compound; symmetry; case; functional; remark; result; observed
YTaN2O; Pmc21; -; DD-RSH-CAM; -; "theoretical max. energy gap near EF 4.000 eV; theoretical electronic gap between occupied and empty levels 4.000 eV"; YTaN2O (alloy, Pnma): band gap 2.1 eV (diffuse reflectance)
hexagonal gadolinium(III) oxide; -; Sc-on-Gd substitution (Sc_Gd), on 1 of 12 sublattice sites; B3LYP; -; "theoretical max. energy gap near EF 5.645 eV; theoretical electronic gap between occupied and empty levels 5.645 eV; total magnetic moment per cell 77 μ_B; maximum site-projected spin moment 6.839 μ_B"; undoped Gd2O3 (Ia-3): band gap 5.3 eV (approximate)
orthorhombic antimony(III) sulfide; -; vanadium-on-Sb substitution (3-fold site), x_V = 6.25%; DFT (LDA); doubtful; theoretical max. energy gap near EF 0.373 eV; undoped Sb2S3 (stibnite, Pnma): band gap 1.72 eV
cubic barium tin oxide; Pm-3m; Cu-on-Sn substitution (Cu_Sn), on 1 of 7 sublattice sites; hybrid DFT (HSE06); doubtful; theoretical max. energy gap near EF 1.406 eV; undoped BaSnO3 (cubic perovskite, Pm-3m): band gap 2.95 eV (single crystal, optical transmission)
Ca4IrO6; R-3c; Bi substituting for Ir, 1 in 4; r²SCANh; -; "theoretical max. energy gap near EF 1.655 eV; theoretical electronic gap between occupied and empty levels 0.575 eV; total magnetic moment per cell 2 μ_B; maximum site-projected spin moment 0.943 μ_B"; -
Cs2PdTe2; Pbam; -; optB88-vdW; -; "theoretical max. energy gap near EF 0.897 eV; theoretical electronic gap between occupied and empty levels 0.897 eV"; -
MgScAlO4; Imma; -; DFT (r2SCAN); -; "theoretical max. energy gap near EF 4.312 eV; theoretical electronic gap between occupied and empty levels 4.312 eV"; -
ordered In0.25Ga0.75As0.5Sb0.5; C2; -; hybrid DFT (HSE06); -; "theoretical max. energy gap near EF 0.682 eV; theoretical electronic gap between occupied and empty levels 0.682 eV"; -
Sr2SnO4; Cmce; Ti substituting for Sr, 1 in 8; DFT-PBEsol; -; "theoretical max. energy gap near EF 1.792 eV; theoretical electronic gap between occupied and empty levels 1.792 eV"; undoped Sr2SnO4 (Cmce): optical gap 4.6 eV (roughly, at an unstated temperature, by optical absorption)
thallium trichlorostannate (TlSnCl3); R-3; neutral Tl on the Sn site (Tl_Sn), cell size N_atoms = 30; HISS; -; "theoretical max. energy gap near EF 1.413 eV; theoretical electronic gap between occupied and empty levels 0.911 eV; total magnetic moment per cell 1 μ_B; maximum site-projected spin moment 0.311 μ_B"; -
Al3B5N5P3; P1; neutral P on the Al site (P_Al) (site 3 of 3), cell size N_atoms = 32; sX-LDA; -; "theoretical max. energy gap near EF 1.395 eV; theoretical electronic gap between occupied and empty levels 1.395 eV"; -
MgV2O5; Cmcm; Cd-on-vanadium substitution (Cd_V), x_Cd = 8.33%; DD-RSH-CAM; doubtful; theoretical max. energy gap near EF 2.330 eV; -
Cd7SSe2Te4; Cm; neutral Te vacancy (V_Te) (site 1 of 4), cell size N_atoms = 28; SCAN0; -; "theoretical max. energy gap near EF 2.362 eV; theoretical electronic gap between occupied and empty levels 2.362 eV"; -
lithia (Li2O); Fm-3m; -; hybrid DFT (HSE06); -; "theoretical max. energy gap near EF 6.662 eV; theoretical electronic gap between occupied and empty levels 6.662 eV"; band gap 8.0 eV (single crystal)
lutetium orthoaluminate (LuAlO3); Imma; neutral Lu vacancy (V_Lu), cell size N_atoms = 40; DFT-PBEsol; -; "theoretical max. energy gap near EF 4.812 eV; theoretical electronic gap between occupied and empty levels 0.000 eV"; -
Ca2GeP2; Cmc21; neutral Ca on the Ge site (Ca_Ge), cell size N_atoms = 30; DFT-PBEsol; -; "theoretical max. energy gap near EF 0.238 eV; theoretical electronic gap between occupied and empty levels 0.238 eV"; -
ordered ZnGe0.5Si0.5P2; I-4; Sn-on-Si substitution (Sn_Si), on 1 of 4 sublattice sites; PBEsol+U; -; "theoretical max. energy gap near EF 1.165 eV; theoretical electronic gap between occupied and empty levels 1.165 eV"; -
Cs2ZnSi; Cmcm; -; hybrid DFT (HSE06); -; "theoretical max. energy gap near EF 1.016 eV; theoretical electronic gap between occupied and empty levels 1.016 eV"; -
ordered Sn0.25Ge0.75Se0.125Te0.875; P1; neutral Ge vacancy (V_Ge) (site 3 of 6), cell size N_atoms = 32; hybrid DFT (HSE06); -; "theoretical max. energy gap near EF 0.503 eV; theoretical electronic gap between occupied and empty levels 0.000 eV"; -
CaSnO3; R-3; P substituting for O, 1 in 24; B3LYP; -; "theoretical max. energy gap near EF 2.197 eV; theoretical electronic gap between occupied and empty levels 2.197 eV; total magnetic moment per cell 1 μ_B; maximum site-projected spin moment 0.373 μ_B"; undoped CaSnO3 (R-3): band gap 4.4 eV (powder, optical absorption)
ScAgSnS4; Imma; -; hybrid DFT (HSE06); -; "theoretical max. energy gap near EF 0.941 eV; theoretical electronic gap between occupied and empty levels 0.941 eV"; -
rubidium copper trichloride (RbCuCl3); C2/c; neutral Cu vacancy (V_Cu) (site 1 of 2), cell size N_atoms = 40; hybrid DFT (HSE06); -; "theoretical max. energy gap near EF 0.942 eV; theoretical electronic gap between occupied and empty levels 0.942 eV; total magnetic moment per cell 5 μ_B; maximum site-projected spin moment 0.656 μ_B"; -
Cu2HgSiS4; Pmn21; Be substituting for Si, 1 in 4; r²SCAN+D3(BJ)-ATM; -; "theoretical max. energy gap near EF 1.022 eV; theoretical electronic gap between occupied and empty levels 0.000 eV"; -
NaAgV2O4F4; P2/c; Zr-on-vanadium substitution (Zr_V), on 1 of 8 sublattice sites; hybrid DFT (HSE06); -; "theoretical max. energy gap near EF 1.542 eV; theoretical electronic gap between occupied and empty levels 1.363 eV; total magnetic moment per cell 1 μ_B; maximum site-projected spin moment 0.414 μ_B"; -
Mg2Pb3S5; C2/m; -; mTASK; -; "theoretical max. energy gap near EF 1.263 eV; theoretical electronic gap between occupied and empty levels 1.263 eV"; -
zinc telluride (ZnTe); -; vanadium-on-Zn substitution, on 1 of 16 sublattice sites; hybrid DFT (HSE06); doubtful; theoretical max. energy gap near EF 1.221 eV; undoped ZnTe (cubic, F-43m): band gap 2.28 eV (300 K, direct)
CdSnO2; Pmm2; neutral Cd-on-Sn antisite (site 1 of 2), 24-atom cell; HSE06+D3(BJ); -; theoretical max. energy gap near EF 0.769 eV; -
ordered Hf0.25Zr0.75SSe; P1; neutral Zr vacancy (V_Zr) (site 3 of 3), cell size N_atoms = 24; M11; -; "theoretical max. energy gap near EF 5.886 eV; theoretical electronic gap between occupied and empty levels 5.886 eV"; -
Sc2CF2; P-3m1; -; HISS; -; "theoretical max. energy gap near EF 2.264 eV; theoretical electronic gap between occupied and empty levels 2.264 eV"; -
ordered Mg0.4Cd0.6S0.2Se0.8; Imm2; As-on-Se substitution (As_Se) (next to 1 Cd and 3 Mg), on 1 of 12 sublattice sites; HSE12; doubtful; theoretical max. energy gap near EF 1.362 eV; -
ScGeSb3Te7; P3m1; Zn-on-Sb substitution (Zn_Sb) (site 3 of 3), on 1 of 9 sublattice sites; DFT (LDA); -; "theoretical max. energy gap near EF 0.505 eV; theoretical electronic gap between occupied and empty levels 0.000 eV"; -
TaNbO5; C2; Cl-on-O substitution (Cl_O) (site 1 of 6), on 1 of 20 sublattice sites; r²SCAN+D3(BJ); -; "theoretical max. energy gap near EF 3.126 eV; theoretical electronic gap between occupied and empty levels 0.000 eV"; -